Crystal, Symmetry, System, experiment, Functional, Result
HfTiO₄ (hafnium titanate), "Pc, monoclinic", "(010) surface plane, film thickness 15.8 Å", -, optB88-vdW, electron affinity 5.09 eV
Li4PH, I41/a, "(001) surface, 12.1 Å film", -, GGA-PBEsol, theoretical band gap 1.26 eV
WS₂ (tungsten disulfide), "P6₃/mmc, hexagonal", "nanosheet, 5 monolayers", "WS2 (R3m): ionisation energy 5.74 eV (film, 1 layer)", RPBE, ionization energy 4.86 eV
TiTaGe₂Si₂ (110), "F222, orthorhombic", film thickness 4.2 Å, -, GGA-PBEsol, surface energy 2.14 J/m2